{"compound": "NiRbI3", "space_group": "P6_3/mmc", "method": "r2SCAN", "maximum site-projected spin moment [μ_B]": 1.414}
{"compound": "lead sesquioxide", "space_group": "P2_1/c", "system": "under uniaxial strain of +3.6% in the [100] direction", "method": "PBEsol", "lattice parameter a [Å]": 7.829, "b lattice parameter [Å]": 5.599, "unit-cell edge length c [Å]": 7.757, "density [g cm⁻³]": 9.833, "⟨dNN⟩ [Å]": 2.187, "shortest O–neighbor distance in the first coordination shell [Å]": 2.134, "experimental value": "unstrained Pb2O3 (monoclinic, P21/c): density = 10.05 g/cm³"}
{"compound": "Fe6CoPd5", "space_group": "P4/mmm", "method": "EAM (force field)", "remark": "without LO-TO splitting", "top zone-centre optical mode [cm⁻¹]": 251}
{"compound": "BiMgCsH6", "space_group": "P3m1", "method": "PBEsol", "average volume per atom [Å^3/atom]": 18.2}
{"compound": "SrGeMoO6", "space_group": "P312", "system": "ε_biax = -2.25% in the (11-20) plane, all other strains zero", "method": "PBE", "remark": "doubtful", "hole effective mass mh* harmonically averaged over directions [m0]": 2.558}
{"compound": "VNbTi2N4", "space_group": "C2/m", "method": "MACE-MPA-0 (machine-learned potential)", "K0 [GPa]": 239}
{"compound": "CdZnTe2", "space_group": "R3m", "system": "+2% uniaxial strain along [11-20]", "method": "bond-order (force field)", "average volume per atom [Å^3/atom]": 30.9}
{"compound": "FeCs2Cl4", "space_group": "I4/mmm", "method": "SevenNet-l3i5 (machine-learned potential)", "elastic stiffness c44 [GPa]": 0.95, "νH": 0.373}
{"compound": "PtW3Si5", "space_group": "Imm2", "method": "PBE", "formation enthalpy [eV atom⁻¹]": -0.15}
{"compound": "Cu2ZnGeSe4", "space_group": "I-4", "method": "r2SCAN", "average volume per atom [Å^3/atom]": 21.8, "experimental value": "Cu2ZnGeSe4 (I-42m): volume = 21.73 Å³/atom (diffraction)"}
{"compound": "lanthanum yttrium oxide", "space_group": "P3m1", "system": "under uniaxial strain of +1% in the [11-20] direction", "method": "PBEsol", "average volume per atom [Å^3/atom]": 14.6}
{"compound": "Al3Ga2InN6", "space_group": "P3m1", "method": "MACE-MPA-0 (machine-learned potential)", "formation enthalpy [eV atom⁻¹]": -0.85}